Bi2InSbS6, sheet
functional: DFT (PBE)
calculated smallest direct gap: 1.367 eV

tetragonal PbTiO3, ε_biax = -3.6% in the (001) plane
functional: DFT (PBEsol)
calculated band gap: 1.73 eV

AlB2N3 [Imm2]
functional: DFT (PBE)
longest distance from B to its first shell of neighbours: 1.643 Å

GdY [R-3m]
functional: DFT (r2SCAN)
remark: not the ground state
magnetic moment: 4.43 μB/atom

SiO2 [P6422], -3.6% biaxial strain in the (11-20) plane
functional: non-SCC DFTB (tight binding)
volume: 12.6 Å³/atom
lab value: unstrained SiO2 (P6222): volume = 13.23 Å³/atom (diffraction)

Y2InN3 [P-3m1]
functional: PET-MAD-S 1.6 (machine-learned potential)
bulk modulus: 154 GPa

Sn3Ge4Te7 [C2/m], ε_biax = +3% in the (010) plane
functional: PET-MAD-S 1.6 (machine-learned potential)
volume: 30.4 Å³/atom

ordered Hg0.75Zn0.25 [Fm-3m]
functional: PET-OMat-S (machine-learned potential)
volume: 26.3 Å³/atom

body-centered cubic Mo
functional: DFT (PBEsol)
elastic constant C44: 110.1 GPa
Poisson's ratio (Hill average): 0.301
longitudinal speed of sound in a polycrystal: 6.611 km/s
transverse speed of sound in a polycrystal: 3.526 km/s
elastic Debye temperature: 472.2 K
lab value: C44 = 109 GPa (body-centered cubic, quoted earlier experiment), Poisson's ratio = 0.32 (isotropic), longitudinal speed of sound = 6.29 km/s (293 K), transverse speed of sound = 3.41 km/s (bcc, at 2.25 MHz), Debye temperature = 380 K (bcc, 298 K)

Mg2ZnO3 [P-3m1], ε_biax = -1% in the (11-20) plane
functional: DFT (PBEsol)
electron effective mass: 0.31 m_e

Sr2HfSnO6 [I4/m], ε_biax = +1.5% in the (001) plane
functional: DFT (PBE)
calculated smallest direct gap: 3.998 eV

HgZn5Se6 [Pm], ε_biax = -1% in the (001) plane
functional: Stillinger-Weber (force field)
volume: 23.3 Å³/atom

ordered SrHf0.5Ti0.5O3 [Pmm2]
functional: DFT (PBEsol)
lattice constant a: 4.013 Å
lattice constant b: 7.932 Å
lattice constant c: 4.073 Å
density: 6.373 g/cm³
mean distance to the nearest neighbour: 2.081 Å

Rb3Cl2I [P-6m2]
functional: WC
hole mass (harmonic mean over directions): 1.227 m_e

Zr2VC [P63/mmc]
functional: PET-OMat-S (machine-learned potential)
elastic constant C44: 35.47 GPa
Poisson's ratio (Hill average): 0.331
longitudinal speed of sound in a polycrystal: 5.347 km/s
transverse speed of sound in a polycrystal: 2.685 km/s
elastic Debye temperature: 353.7 K

ZrMoP2Cl2, freestanding sheet
functional: DFT-LDA
remark: doubtful
work function: 5.27 eV